Computed values

At the LDA level, Ge2SiC (P3m1, No. 156) shows a volume per atom of 16.0 Å^3/atom.
According to PBE, Ga3AlO6 (R3) (+1.5% biaxial strain in the (0001) plane) has a volume per atom of 10.0 Å^3/atom.
At the MACE-MPA-0 (machine-learned potential) level, NiSi2 (Fm-3m) (+3% biaxial strain in the (110) plane) shows a volume per atom of 13.8 Å^3/atom. In experiments on unstrained NiSi2 (Fm-3m), the volume is 13.17 Å³/atom (diffraction).
At the PW91 level, HgPtAs2 (R3m) shows a volume per atom of 25.6 Å^3/atom.
According to PBEsol, Ga3AlN4 (P3m1) (+1% biaxial strain in the (0001) plane) has a volume per atom of 11.3 Å^3/atom.
At the optB88-vdW level, Pb5C3Ge2 (P3m1) shows a volume per atom of 24.3 Å^3/atom.
According to PET-MAD-S 1.6 (machine-learned potential), In4Te2SeS (I-4m2, No. 119) (+1.5% (001) biaxial strain) has a volume per atom of 27.6 Å^3/atom.
At the TPSS level, LiPtAgGa (F-43m, No. 216) shows a volume per atom of 15.1 Å^3/atom.
At the PBE+D3(BJ) level, Nb2WMoSe8 (Imm2, No. 44) (-4.5% (010) biaxial strain) shows a volume per atom of 19.0 Å^3/atom.
At the PW91 level, ZrCuPb (P63/mmc) (+2.4% biaxial strain in the (0001) plane) shows a volume per atom of 20.6 Å^3/atom.
According to LDA, BaPbHf2O6 (P4/mmm) (-2% biaxial strain in the (001) plane) has a volume per atom of 13.2 Å^3/atom.
According to PET-MAD-S 1.6+D3(BJ) (machine-learned potential), ordered Mg0.2Hg0.8S (I-4, No. 82) (+3% uniaxial strain parallel to [110]) has a volume per atom of 25.1 Å^3/atom.
According to GFN1-xTB (tight binding), Ti4C3 (R3m) (-2% uniaxial strain along [0001]) has a volume per atom of 11.0 Å^3/atom.
At the PBE level, B2 CoFe (Pm-3m, No. 221) (+1.6% uniaxial strain parallel to [001]) shows a volume per atom of 11.6 Å^3/atom. In experiments on unstrained CoFe (Pm-3m), the volume is 11.66 Å³/atom (diffraction).
According to r2SCAN, rock-salt lead telluride has a volume per atom of 34.9 Å^3/atom. As measured, it has a volume of 33.36 Å³/atom (120 K, diffraction).
According to LDA, CSi5 (P3m1) has a volume per atom of 16.3 Å^3/atom.